| Formula | Space group | Case | Method | Remark | Result | measured |
|---|---|---|---|---|---|---|
| cubic LuPd(110)/cubic LiBr(110) interface, coincidence cell 2 | - | - | r2SCAN+rVV10 | - | shortest distance across the interface 2.75 Å; interface dipole (ID) 0.263 eV | - |
| cubic antiperovskite Ca₃PN(110)/orthorhombic Si₂CN₄(100) heterojunction | - | - | r2SCAN+rVV10 with HSE06 band edges | - | valence band offset ΔE_v (positive if lower in Si₂CN₄) 2.89 eV; conduction band offset ΔE_c (positive if lower in Si₂CN₄) -1.26 eV | - |
| MnFeB2 | Pmc21 | - | r²SCAN | - | magnetization M 1.1 μB/atom | MnFeB2 (alloy, Pnma): saturation moment per atom = 0.6816 μB (magnetometry) |
| trigonal SnS₂(0001)/hexagonal MgTe(10-10) heterojunction | - | - | r2SCAN+rVV10 with HSE06 band edges | - | valence band offset ΔE_v (positive if lower in MgTe) -1.43 eV; conduction band offset ΔE_c (positive if lower in MgTe) -2.26 eV | - |
| PdAlO₂ | R-3m | - | r²SCAN | - | heat of formation -2.2 eV atom⁻¹ | - |
| tetragonal Pd₄Se(110)/cubic CaS(100) interface | - | - | r2SCAN+rVV10 | - | shortest distance across the interface 2.33 Å; interface dipole (ID) 1.16 eV | - |
| InAs/GaAsSb (Sb fraction 0.875) heterostructure, pseudomorphic on InP(001) | - | - | HSE06 with spin–orbit coupling | - | conduction band offset ΔE_c (positive if lower in InAs) 0.941 eV; valence band offset ΔE_v (positive if lower in GaAs₀.₁₂₅Sb₀.₈₇₅) -0.600 eV; calculated energy gap of InAs 0.319 eV; calculated energy gap of GaAs₀.₁₂₅Sb₀.₈₇₅ 0.659 eV | - |
| TmNi₂RuBe₂(001) | Cmmm | ISPIN = 1 | LDA | - | E_surf 2.6 J/m^2 | - |
| a-HfO₂ covered by Pt₃Au | - | - | r²SCAN | a learned potential made the glass | metal work function after separation from the dielectric 5.28 eV; unrelaxed work of adhesion 1.13 J/m^2 | - |
| Nb₆AuIn | P4/mmm | partner: Zn(0001), face: (1 1 0) | r2SCAN+rVV10 | - | r2SCAN+rVV10 work of adhesion W_ad with Zn(0001) 3.25 J/m^2; r2SCAN+rVV10 wetting ratio with Zn(0001) 2.73 | - |
| cubic LiCl(100)/hexagonal InN(10-10) heterojunction | - | - | r2SCAN+rVV10 with HSE06 band edges | - | valence band offset ΔE_v (positive if lower in InN) -2.33 eV; conduction band offset ΔE_c (positive if lower in InN) 4.88 eV | - |
| orthorhombic YSi(001)/cubic SrO(100) interface | - | - | r2SCAN+rVV10 | - | shortest distance across the interface 2.22 Å; interface dipole (ID) 1.95 eV | - |